DFT results

Crystal, Symmetry, System, Method, net spin moment [μ_B/atom], experiment
L12 PtNi3, Pm-3m, "(111) surface, 8.4 Å film", r²SCAN, 0.75, -
MoSn2S6, C2/m, "sheet, 2 layers", HSE03, 0.00, -
Cr2SbBr2I, Pmm2, "isolated sheet, 2 layers", rev-vdW-DF2, 1.12, -
AlPtCo2(110) slab, Pmmm, 8.5 Å film, GGA-PBE, 0.75, -
VHf2Se6, C2/m, -, DFT-LDA, 0.12, -
CoCuBaAs2, I-4m2, -, GGA-PBE, 0.16, -
layered perovskite potassium tetrafluoromanganate(II), -, "(001) facet, 19.7 Å film", rSCAN, 0.71, -
dhcp Co, P63/mmc, "(0001) surface, 9.9 Å film", r²SCAN, 1.80, -
Mn2SbPSe6, R3, "sheet, 1 layer", r2SCAN+rVV10, 0.80, -
Cr2TaNbO8, Imm2, -, GGA-PBE, 0.50, -
B2 FeCo, Pm-3m, -, DFT-LDA, 2.14, saturation moment per atom 2.42 μB (ordered alloy)
Ga2FeMnF10, C2/m, -, HSE, 0.64, -
FeAl, Pm-3m, "(110) surface, 10.2 Å film", GGA-PBE, 0.63, -
CuCo(100) slab, C2/m, 4.0 Å film, GGA-PBEsol, 0.83, -
CrCTe(100) slab, Pmn21, 5.1 Å film, AM05, 0.70, -
NiPdCoMn(110) slab, Pmm2, 8.5 Å film, GGA-PBEsol, 1.61, -
chromium sulfide bromide, Pmmn, "isolated sheet, 1 layer", rSCAN, 1.00, -
L10 iron palladium(110) slab, P4/mmm, 7.7 Å film, GGA-PBE, 1.71, -
YFeAsS(100) slab, P4/nmm, 8.9 Å film, GGA-PBEsol, 0.49, -
MnCa3O4, C2/m, -, PBE+U, 0.62, -
Fe3Co, Cmmm, -, WC, 2.29, "Fe0.75Co0.25 (alloy, Im-3m): saturation moment per atom 2.45 μB (magnetization)"
FeMnV2(110) slab, P4/mmm, 6.0 Å film, GGA-PBEsol, 0.18, -
PdNi, R-3m, -, GGA-PBEsol, 0.54, -
beta-H2NiO2, -, "isolated sheet, 3 layers", HSE, 0.40, -